Calculated properties

| Crystal | Symmetry | Case | Method | Result | measured |
|---|---|---|---|---|---|
| orthorhombic CuAlSi2As4 | No. 31 | - | r2SCAN | mass density 4.40 g/cc; energy relative to competing phases 28 meV/atom; cohesive energy Ec 3.75 eV atom⁻¹ | - |
| Pd5Cu2Ga | P4/mmm | - | r2SCAN | magnetic moment per atom 0.00 μB/atom | - |
| tetragonal Li3FeAl2O6 | No. 122 | - | r²SCAN+U | magnetic moment per atom 0.00 μB/atom | - |
| trigonal Hf5Ti2Sn2N6 | No. 164 | (0001) facet, slab: large | the study of adsorption in BEEF-vdW (on RPBE's structures) | BEEF-vdW ensemble uncertainty in the H adsorption energy 0.08 eV; Bayesian error estimate for the OH adsorption energy (BEEF-vdW) 0.14 eV; Bayesian error estimate (BEEF-vdW) for the difference in hydrogen and OH adsorption energies 0.12 eV | - |
| tetragonal ScGeTe | No. 129 | - | r²SCAN+rVV10 | enthalpy of formation -0.90 eV atom⁻¹ | - |
| tetragonal Mn2Fe3Sb4 | No. 84 | - | r2SCAN | energetic preference for ferromagnetism over the lowest-lying alternative ordering 58 meV per magnetic atom | - |
| trigonal SrZnO2 | No. 152 | - | DD-r²SCANH with spin-orbit coupling | calculated bandgap energy 5.08 eV | SrZnO2 (Pnma): band gap = 3.95 eV (nanostructure, optical absorption edge) |
| CuSiP2 | I-42d | (112) surface | r2SCAN | surface energy 0.90 J/m2 | - |
| hexagonal ZrMnGe | No. 186 | - | r2SCAN | enthalpy of formation -0.50 eV atom⁻¹ | - |
| TaIrGe | Pnma | - | r2SCAN | mass density 15.98 g/cc; cohesive energy Ec 6.82 eV atom⁻¹; DOS at EF 0.18 per eV per atom | - |
| orthorhombic Rb4CaY2HfO8 | No. 64 | - | r²SCAN+rVV10 | shear modulus 53 GPa; Young modulus 133 GPa | - |
| monoclinic V2W4O17 | No. 12 | - | r2SCAN | elongation of the Wulff shape 1.63; particle flatness (Wulff model) 1.51; area fraction of the dominant facet family in the Wulff shape 50 %; ⟨γ⟩_Wulff 0.43 J/m2; energy of formation for a particle 5 nanometres in size -2.262 eV atom⁻¹; ECS sphericity 0.77 | - |
| Ag2PbZnS4 | I-4 | (103) surface | r²SCAN+rVV10 | surface energy 0.50 J/m2 | - |
| Ho3Sb5O12 | I-43m | - | r2SCAN | enthalpy of formation -2.44 eV atom⁻¹ | - |
| Ni4Ta7VO24 | P1 | - | r²SCAN+U | shear modulus 85 GPa; Young modulus 221 GPa | - |
| monoclinic MgIn2SiP4 | No. 7 | (0 1 0) facet | r²SCAN+rVV10 | ionization energy 5.42 eV | - |
| hexagonal Zr8Al5N4 | No. 176 | - | r2SCAN | mass density 5.66 g/cc; energy relative to competing phases 80 meV/atom; cohesive energy Ec 6.01 eV atom⁻¹; DOS at EF 0.27 per eV per atom | - |
| Mn5Si3O12 | I41/acd | - | r²SCAN+U | maximum atomic magnetic moment μ_max 4.41 μB; μ_0M_s 1.29 T; energetic preference for ferromagnetism over the lowest-lying alternative ordering 1 meV per magnetic atom | - |
| orthorhombic Ta3O7Br | No. 63 | - | DD-r²SCANH with spin-orbit coupling | DD-r2SCANH minimum direct gap minus fundamental gap 0.00 eV | - |
| Th7UCo4Si10 | Amm2 | - | r2SCAN | enthalpy of formation -0.66 eV atom⁻¹ | - |
| rhombohedral Hf2ZrC2F2 | No. 166 | - | r2SCAN | mass density 9.22 g/cc; cohesive energy Ec 7.10 eV atom⁻¹; DOS at EF 0.184 per eV per atom | - |
| orthorhombic WReCo2B2 | No. 31 | - | r2SCAN | enthalpy of formation -0.31 eV atom⁻¹ | - |
| rhombohedral InAlO3 | No. 148 | H in an interstitial position (H_i) | r²SCAN, against HSE06's band edges | formation energy of H_i⁺ at the VBM relative to H2 gas -1.87 eV | - |
| trigonal Hf2Au2N | No. 164 | (0001) facet | r2SCAN | work function 4.04 eV | - |